DFT results

PET-MAD-S 1.6 (machine-learned potential) gives Ga4NP3 (R3m) a volume per atom of 17.9 Å^3/atom.
PET-MAD-S 1.6 (machine-learned potential) predicts that L12 In3Sc (+2% biaxial strain in the (001) plane) has a volume per atom of 23.0 Å^3/atom. As measured, unstrained In3Sc (Pm-3m) has a volume of 22.18 Å³/atom (diffraction).
MACE-MPA-0 (machine-learned potential) predicts that CsCl-type HgCa (Pm-3m) has a ΔEf of -0.55 eV/atom. Experiment gives it a formation enthalpy of -114 kJ/mol (298 K, Knudsen effusion mass spectrometry).
MACE-MPA-0 (machine-learned potential) gives SnAl2O5 (Cmcm) (+1.6% biaxial strain in the (001) plane) an E_strain of 4.950 meV atom⁻¹ and a mean in-plane normal stress in the tension-positive convention of 4.302 GPa.